DFT results

Bi₂InN₃ (space group P3̄m1) by LDA (remark: doubtful: it includes the strain energy of another functional's geometry) => E_f 0.46 eV per atom
PdNiSi₂ (space group Pmc2₁) by PBEsol => E_f -0.60 eV per atom
Cs₂NaInF₆ (space group Fm3̄m) by PBE (remark: doubtful: it includes the strain energy of another functional's geometry) => E_f -2.89 eV per atom
α-BaSnP₂O₈ by PBEsol => E_f -2.47 eV per atom
RhCu (space group Pmma) by PBE => E_f 0.12 eV per atom
Hf₃Zn (space group Pmm2) by PBE (remark: doubtful: it includes the strain energy of another functional's geometry) => E_f 0.03 eV per atom
WMo (space group Cmmm) by r²SCAN => E_f 0.00 eV per atom
PdBrCl (space group Cc) by LDA => E_f -0.66 eV per atom
InS (space group P6₃/mmc), initial structure: wurtzite by PBE+D3(BJ) => E_f -0.40 eV per atom [lab value: InS (Pnnm): formation enthalpy = -0.694 eV/atom (298 K)]
Nb₃Ru₂Al₇ (space group Fmmm) by PBEsol => E_f -0.24 eV per atom
Sr₂Mn₆O₁₃ (space group C2/m) by PBE+U => E_f -2.17 eV per atom
NiFe (space group Pmm2) by r²SCAN (remark: doubtful: it includes the strain energy of another functional's geometry) => E_f -0.05 eV per atom
Cd3Hg3S5Te (space group P3m1) by PBE (remark: doubtful: it includes the strain energy of another functional's geometry) => E_f -0.51 eV per atom
TaNbC2 (space group C2/m) by LDA (remark: doubtful: it includes the strain energy of another functional's geometry) => E_f -0.66 eV per atom
MoNiP2 (space group P-3m1) by PBEsol => E_f -0.63 eV per atom
Bi₄S₃Te₃ (space group C2/m) by r2SCAN+D4 (remark: doubtful: it includes the strain energy of another functional's geometry) => E_f -0.32 eV per atom
TaW₂Mo₂C₅ (space group P6̄m2) by PBEsol => E_f -0.24 eV per atom
β-Ni₃Sb (space group Fm3̄m) by PBE => E_f -0.09 eV per atom [lab value: Ni3Sb (δ, Pmmn): formation enthalpy = -75.3 kJ/mol, or -0.195 eV/atom]
NbTaTi2Si4 (space group Pmm2) by PBEsol => E_f -0.49 eV per atom
Sn₂ZnSeTe₂ (space group P3m1) by PBE => E_f -0.29 eV per atom
Sr₆N₂PSb (space group P4/mmm) by PBEsol => E_f -0.92 eV per atom
In5P2As3 (space group R3m) by SevenNet-l3i5 (machine-learned potential) => E_f -0.23 eV per atom
W₂Mo₂Ge₃Si₅ (space group Pm) by SevenNet-0 (machine-learned potential) => E_f -0.34 eV per atom
Tl₃Cu₅O₄ (space group C2) by MACE-MPA-0 (machine-learned potential) => E_f -0.55 eV per atom
AgYO₂ (space group R3̄m) by PBEsol => E_f -2.16 eV per atom
Ba₂ZrNbO₆ (space group P4/mmm) by SevenNet-0 (machine-learned potential) => E_f -3.02 eV per atom
MgGeSe₂ (space group P4mm) by r2SCAN+rVV10 (remark: doubtful: it includes the strain energy of another functional's geometry) => E_f -0.44 eV per atom
InAl₃B₂N₆ (space group P3m1) by LDA => E_f -0.97 eV per atom
A15 Cr₃Ge by MACE-MPA-0 (machine-learned potential) => E_f -0.11 eV per atom
InGaSb2 (space group P3m1) by PBE => E_f -0.11 eV per atom
4H-SnS₂ by PET-OMAD-S (machine-learned potential) (remark: doubtful: it includes the strain energy of another functional's geometry) => E_f -0.44 eV per atom [lab value: SnS2 (P-3m1): formation enthalpy = -167 kJ/mol (298 K)]
Au2O3 (space group Fdd2) by PBE (remark: doubtful: it includes the strain energy of another functional's geometry) => E_f -0.09 eV per atom [lab value: formation enthalpy = -13 kJ/mol, or -0.02695 eV/atom (powder, differential scanning calorimetry of thermal decomposition)]